We ran hybrid DFT (HSE06) on monoclinic Sc₂SnSe₄ (space group C2/m, #12) and found that its computed band-gap energy is 0.7 eV.
We ran GW (G0W0@HSE06) on Tl2ZnGeS4 (space group I-42m) (on the lattice of Tl2CdGeS4) and found that its computed min. direct gap is 2.037 eV.
When orthorhombic SiTe (space group Cmc2₁, #36) ((010) in-plane biaxial strain of -3%, no out-of-plane cell relaxation) is calculated with r2SCAN+D3(BJ), the lowest zone-centre optic mode frequency (negative when imaginary) is 59.98 1/cm.
We ran DFT (r2SCAN) on orthorhombic SrAgAsO₄ (space group Cmcm, #63) and found that its electron effective mass is 0.37 m₀.
When trigonal CdTiSeO₆ (space group P312, #149) is calculated with B3LYP, the lowest zone-centre optic mode frequency (negative when imaginary) is 86.66 1/cm.
We ran MACE-MPA-0 (machine-learned potential) on TiWGe2Si2 (space group C2) and found that its lowest zone-centre optic mode frequency (negative when imaginary) is 107.5 1/cm.
When hexagonal CrSe (space group P6₃/mmc, #194) is calculated with TM, the near-Fermi-level density of states (DOS, window half-width ≈ 0.4 eV) is 0.590 states/eV per atom, the spin polarization near the Fermi level is 36.44 % and the largest local magnetic moment (spin contribution) is 3.518 Bohr magnetons. In experiments on CrSe (P63/mmc), the ordered moment is 2.9 μB (powder, for Cr, in the basal plane, neutron diffraction).
We ran rigid-ion Morse (force field) on orthorhombic GdScO₃ (space group Pnma, #62) (uniaxial [100] strain of +3%, laterally clamped) (remark: without LO-TO splitting) and found that its highest optical phonon frequency at Γ is 691 1/cm. In the lab, unstrained GdScO3 (Pnma) shows a highest zone-centre phonon of 669 cm⁻¹ (single crystal, polarized Raman scattering at room temperature).
We ran PET-OMat-S (machine-learned potential) on Ta3V3N4 (space group P4mm) and found that its incompressibility is 292 GPa.
We ran hybrid DFT (HSE06) on tetragonal ordered Si₀.₂₅Ge₀.₇₅ (space group I-42d, #122) and found that its volume per atom is 22 Å³/atom.
When Hf4AlC2As (space group P-6m2) (on the lattice of Hf4SnC2As) is calculated with DFT (r2SCAN), the average distance from each atom to its closest neighbor is 2.454 Å and the ⟨d⟩ from the Al site to its 12 NNs is 3.205 Å.
We ran DFT (r2SCAN) on monoclinic GaAl₃N₃As (space group Pm, #6) ([100] axis strained uniaxially by +0.8%) and found that its distance from nitrogen to the furthest atom in its first coordination sphere is 2.147 Å and its average strain perpendicular to the loading direction is -0.180 %.
When HfNi2Si2 (space group I4/mmm) is calculated with DFT (PBEsol), the near-Fermi-level density of states (DOS, window half-width ≈ 0.2 eV) is 0.522 states/eV per atom, the G_VRH is 83.47 GPa, the isotropic Young's modulus in the Voigt–Reuss–Hill (VRH) scheme is 218.4 GPa, the elastic stiffness c11 is 269.0 GPa, the elastic stiffness c12 is 128.4 GPa and the elastic stiffness c13 is 156.8 GPa.
When trigonal ordered In₀.₅Al₁.₅NP (space group P3m1, #156) is calculated with hybrid DFT (HSE06), the volume per atom is 16 Å³/atom.
When cubic ordered Al₀.₇₅In₀.₂₅Sb (space group P-43m, #215) is calculated with PET-MAD-S 1.6+D3(BJ) (machine-learned potential), the E_f is -0.2 eV atom⁻¹.
When monoclinic TiPt₂S₃Se₃ (space group Cm, #8) (-2.25% (001) biaxial strain) is calculated with rVV10, the E(ε) − E(0) is 10.13 meV per atom and the half-trace of the in-plane stress tensor (compression negative) is -3.469 GPa.